Simulation summary

crystal & symmetry & system & functional & volume [Å³ per atom] & observed \\
\hline
AuRbTeSe2 & C2/c, monoclinic & - & PBEsol+D3(BJ) & 27.9 & - \\
Au3Mg2Ca & P4/mmm, tetragonal & - & rMS-RPBEl & 19.9 & - \\
GaMoZrHf & P4mm, tetragonal & - & HISS & 18.6 & - \\
CdHgSnSiBi4 & I-4, tetragonal & - & r2SCAN meta-GGA & 36.1 & - \\
Ga5B3N6As2 & P3m1, trigonal & - & HSEsol & 11.4 & - \\
InGa3Al2Sb6 & P3m1 & - & PET-OMat-S (machine-learned potential) & 31.2 & - \\
CuNbVO6 & P1 & - & DFT (PBEsol) & 13.3 & - \\
CaAg2GeCl6 & R3, rhombohedral & - & DFT (PBEsol) & 24.2 & - \\
KBr3 & R-3m, rhombohedral & - & rSCAN & 46.8 & - \\
CaMg2Ag3 & P4/mmm & - & DFT (PBEsol) & 19.8 & - \\
Al4PAs3 & Amm2, orthorhombic & P = 6 GPa & WC & 20.8 & - \\
AlKS2 & Ama2, orthorhombic & - & DFT (PBEsol) & 29.1 & - \\
Zn2CuY3 & P4/mmm, tetragonal & - & MACE-MPA-0 (machine-learned potential) & 22.3 & - \\
AuV2Ti2 & I4/mmm, tetragonal & - & DFT (PBEsol) & 14.9 & - \\
Be4HgSe4Te & Imm2, orthorhombic & - & vdW-DF3-opt2 & 20.4 & - \\
Cd4MgTe5 & I-4m2, tetragonal & (001) plane strained biaxially by -1% & HSE06 hybrid DFT & 34.8 & - \\
Ru3CoY2P4 & C222, orthorhombic & (001) plane strained biaxially by -1% & DFT (PBEsol) & 14.6 & - \\
Ga2NP & R3m & - & r2SCAN+SOC & 15.6 & - \\
In4AlP3Sb2 & Imm2 & - & r2SCAN meta-GGA & 28.1 & - \\
MoVO5 & P4/n, tetragonal & - & rVV10 & 13.3 & volume 13.30 Å³/atom (diffraction) \\
C54 TiGe2 & - & - & HSE06 hybrid DFT & 15.7 & volume 15.97 Å³/atom (diffraction) \\
In2ZnSe4 & P-42m, tetragonal & (001) plane strained biaxially by -1% & DFT (PBEsol) & 26.3 & unstrained In2ZnSe4 (I-4): volume 26.60 Å³/atom (diffraction) \\
Be3MgS2Te2 & R3m, rhombohedral & - & PET-OMAD-S (machine-learned potential) & 20.1 & - \\
SrCO3 & R3m, rhombohedral & -1.5% uniaxial deformation along [0001] & PBE0-1/3 & 12.8 & unstrained SrCO3 (Pnma): volume 12.95 Å³/atom (diffraction) \\